Calculated properties

ThCo2GaGe in P4/nmm, #129 was studied in r²SCAN, where its calculated density equals 9.90 g/cc, its energy relative to competing phases equals 49 meV/atom, its cohesive energy E_c equals 4.88 eV per atom and its N(E_F) equals 0.88 per eV per atom.
Within r²SCAN, elemental tantalum in Im-3m, #229 is found to have an E_form of 0.0 eV per atom.
YScS3 in Pnma, #62 was studied in r²SCAN, where its total magnetic moment per atom equals 0.0 μB/atom.
Within GGA-PBE, ThCr2Ge2C in P4/mmm, #123 is found to have a calculated density of 9.11 g/cc, an energy relative to competing phases of -8 meV/atom, a cohesive energy E_c of 5.35 eV per atom and a N(E_F) of 0.59 per eV per atom.
Within VASP (PBE), TiN on 2.1 nm HfO2 and 0.5 nm SiO2, oxygen plane with 2 N and 1 vacant, contact plane with 4 Hf is found to have a V_th of -0.196 V, a log₁₀ J_g of -1.90 A/cm², a channel sheet carrier density of 16.5 10¹²/cm² and a gate effective work function of 4.00 eV.
Within r²SCAN+rVV10, a (0 1 0)-oriented surface of Ba3Al2Ge2 in Immm, #71 is found to have a work function φ of 1.8 eV.
Within r²SCAN, a (0 1 1)-oriented surface of Pd4PbBi2P in Imm2, #44 is found to have a surface energy σ of 0.5 J/m².
Si: silicon with 1 B added and 3 Si removed, in charge state −1, structure 15a187 was studied in our DFT code (PBEsol), where its total energy change from the initial state equals -0.88 eV.
Within VASP (PBE+U), 10-nm-thick Ga21In15N36 containing Ba–O pairs is found to have an E_t − E_v of 0.5556 eV.
A (1 1 0)-oriented surface of IrBe in Pm-3m, #221 was studied in GGA-PBE, where its work function φ equals 5.2 eV.
Within r²SCAN, a (2 1 1)-oriented surface of ScMo3 in Pm-3n, #223 is found to have a surface energy σ of 2.3 J/m².
SrSnAs2 in R-3m was studied in HSE, where its calculated band gap E_g equals 0.0 eV.
BaNi2Ge2 in I4/mmm, #139 was studied in r²SCAN, where its calculated density equals 6.54 g/cc, its energy relative to competing phases equals 32 meV/atom, its cohesive energy E_c equals 4.31 eV per atom and its N(E_F) equals 0.52 per eV per atom.
Within r²SCAN, Ba2YBiO6 in R-3, #148 is found to have a cell volume per atom of 16 A^3/atom. Experimentally, Ba2YBiO6 (Fm-3m) has a volume of 15.73 Å³/atom (diffraction).
Within B3LYP-D3(BJ), trimethylmethoxysilane at a temperature of 350 °C is found to have an E_TS(oxide) of 1.00 eV and an energy change for the reaction on oxide of -0.32 eV.
HoRhSi3 in I4mm was studied in r²SCAN, where its E_form equals -0.8 eV per atom.
Within GGA-PBE, ThNi2 in P6/mmm, #191 is found to have an E_form of -0.4 eV per atom.
thorium nitride chloride in P4/nmm, #129 was studied in r²SCAN+rVV10, where its E_form equals -2.5 eV per atom.
SrBe3O4 in P-62c, #190 was studied in r²SCAN+rVV10, where its calculated E_g (direct) equals 4.55 eV.
A (1 1 0)-oriented surface of Tl2Cu2SiSe4 in Ibam, #72 was studied in r²SCAN+rVV10, where its ionisation energy I at the semilocal level equals 4.72 eV and its CBM depth below vacuum (semi-local functional) equals 4.11 eV.
BeB10C4 in C2 was studied in HSE, where its calculated band gap E_g equals 2.2 eV.
Within r²SCAN, LiInSe2 in R-3m is found to have a cell volume per atom of 22 A^3/atom.
Within r²SCAN, with faces that a learned potential relaxed and DFT didn't, BaAlO(BO3) in Pccn is found to have a formation energy of a 5 nm nanoparticle from MLIP-relaxed slabs (no DFT relaxation) of -3.020 eV per atom.
InAlO3 in R3c, #161 was studied in r²SCAN, where its calculated density equals 6.20 g/cc, its energy relative to competing phases equals 60 meV/atom and its cohesive energy E_c equals 5.42 eV per atom.